Computed values

At the DFT-HSE06 level, 1T-SnSe2 [#164] (+1.5% uniaxial deformation along [11-20]) shows a theoretical minimum direct energy gap of 1.225 eV. In experiments on unstrained SnSe2 (CdI2 type, P-3m1), the smallest direct gap is 1.97 eV (single crystal, 77 K, allowed direct transitions, optical absorption edge).

At the DFT-PBE level, InCuO2 [#160] (+0.75% uniaxial deformation along [11-20]) shows a theoretical band gap of 0.0 eV.

At the TPSS level, cubic ZrCaO3 [#221] (cell parameters taken from SrZrO3) shows an effective mass of electrons of 0.53 mₑ.

According to revPBE, Ni4HCl [P2/m] has a net magnetic moment μ of 0.4 μB/atom.

According to DFT-PBEsol, Ru2NbTi [#123] has an E_f of -0.5 eV atom⁻¹.

At the DFT-PBE level, MgBe3O4 [#121] (ε_biax = -1.5% in the (100) plane, all other strains zero) shows an E(ε) − E(0) of 4.976 meV atom⁻¹ and an average in-plane stress (σxx + σyy)/2 (tensile > 0) of -6.304 GPa.

At the HSE06@PBE level, GeBiSb3Te7 [#156] (ε_biax = +3% in the (0001) plane, all other strains zero) (remark: doubtful: the step to a band edge, which was taken from another method's bands, may not hold here) shows a theoretical minimum direct energy gap of 0.372 eV.

At the r2SCAN+D3(BJ) level, Ga5InS6 [#8] shows an E_f of -0.8 eV atom⁻¹.

According to DFT-HSE06, hexagonal diamond Si [#194] has a theoretical band gap of 1.0 eV. When it is measured, the band gap is 1.2 eV (4-layer polytype, optical transmission).

According to optB88-vdW, cotunnite-type SrH2 [#62] has an effective mass of electrons of 0.62 mₑ.

According to DFT-PBE, K2Sn2Se5 [C2/c] has a theoretical minimum direct energy gap of 1.085 eV.

At the DFT-PBEsol level, PdMoSi [#216] shows a density of states N(E) averaged over approximately EF ± 0.2 eV of 0.958 states/eV per atom, an average vF of 2.034 10⁵ m/s, a spin polarisation near the Fermi level of 33.95 % and a maximum local spin moment of 1.232 Bohr magnetons.

According to DFT-PBE, W5V2N7 [#38] has a mean atomic volume of 10 Å³ per atom.

At the DFT-r2SCAN level, Sc2LuLaO6 [#164] (under biaxial strain of -0.5% in the (0001) plane) shows a theoretical minimum direct energy gap of 3.546 eV.

According to DFT-PBEsol, InF3 [#221] (cell parameters taken from ScF3) has an average distance from each atom to its closest neighbor of 2.009 angstrom and an average In-site bond length (6 nearest neighbors) of 2.009 angstrom.

At the GW (G0W0 from PBE) level, Bi2O2Se [#139] shows a theoretical minimum direct energy gap of 2.071 eV.

At the DFT-PBE level, GaIn3SbP3 [#160] (ε_biax = -1.5% in the (0001) plane, all other strains zero) shows a lowest ω_opt(Γ) (< 0 if imaginary) of 52.29 1/cm.

According to SevenNet-0+D3(BJ) (machine-learned potential), TiSiO4 [F-43m] (+0.75% biaxial strain in the (001) plane) has an E(ε) − E(0) of 0.579 meV atom⁻¹ and an average in-plane stress (σxx + σyy)/2 (tensile > 0) of 0.596 GPa.

According to DFT-PBEsol, SrCaHfIrO6 [I-4] (+2.25% uniaxial strain along [100], other dimensions held) has an average distance from each atom to its closest neighbor of 2.111 angstrom, a min. O–1NN distance of 1.989 angstrom and a first-shell O bond distance (max.) of 2.061 angstrom.

At the DFT-PBE level, PbSO4 [Pmn21] shows a ΘD (elastic) of 235.4 K.

At the HSE06@PBE level, In2PAs [#156] (uniaxial ε_[0001] = -1.5%, ε⊥ = 0) shows a theoretical band gap of 0.9 eV.

According to HSE06@PBE, PbCsF2I [#47] has a theoretical band gap of 3.8 eV.

According to DFT-r2SCAN, tetragonal SrC2 has a lowest ω_opt(Γ) (< 0 if imaginary) of 196.5 1/cm.

According to DFT-PBE, InAlN2 [P3m1] (+1.5% uniaxial strain along [0001], other dimensions held) has an average distance from each atom to its closest neighbor of 1.994 angstrom, a min. Al–1NN distance of 1.897 angstrom and a first-shell Al bond distance (max.) of 2.013 angstrom.

According to DFT-PBE, a sheet of GeSb2Te4 has an average distance from each atom to its closest neighbor of 2.984 angstrom, an out-of-plane distance between the outermost atoms of 11.14 angstrom, an a of 4.259 angstrom and an average Sb-site bond length (6 nearest neighbors) of 3.096 angstrom.

At the DFT-PBE level, AlNdO3 perovskite [#167] shows a mean atomic volume of 11 Å³ per atom. Experimentally, it has a volume of 10.69 Å³/atom (diffraction).

According to GLLB-SC, Sn3SiGe5C9 [P31m] (+2% biaxial strain in the (0001) plane) has an effective mass of electrons of 0.34 mₑ.

According to MACE-MPA-0 (machine-learned potential), BiSb [#216] has an E_f of 0.2 eV atom⁻¹.

At the MACE-MPA-0 (machine-learned potential) level, Al2PtCo [#225] shows a B0 of 185 GPa.

At the GLLB-SC level, Ge2SSe [#11] (+1.5% uniaxial deformation along [010]) shows a hole effective mass mh* harmonically averaged over directions of 0.511 mₑ.

According to DFT-PBE, TaScSr2O6 [#12] (remark: without LO-TO splitting) has a maximum zone-center phonon frequency (no LO-TO splitting) of 801 1/cm.

According to DFT-PBEsol, Ga2AlYN4 [#160] (cell parameters taken from YScGa2N4) has a hole effective mass mh* harmonically averaged over directions of 0.497 mₑ.